How well do first-principles methods describe Cs2Mn3S4 (Ibam)?

Density
- lab: 3.83 g/cm³ (orthorhombic, single crystal, pycnometry)
- lab: 3.86 g/cm³ (orthorhombic, single crystal, X-ray)
- calculated, HSE06 hybrid DFT: 3.75 g/cm³
- calculated, r²SCAN+rVV10: 4 g/cm³
- calculated, r²SCAN+U: 3.76 g/cm³
- calculated, r2SCAN meta-GGA: 3.89 g/cm³
- calculated, DFT (PBE): 3.98 g/cm³

Volume
- lab: 26.86 Å³/atom (diffraction)
- calculated, r²SCAN+U: 27.4 Å³/atom
- calculated, r²SCAN+rVV10: 25.76 Å³/atom
- calculated, r2SCAN meta-GGA: 26.52 Å³/atom
- calculated, HSE06 hybrid DFT: 27.5 Å³/atom
- calculated, DFT (PBE): 25.91 Å³/atom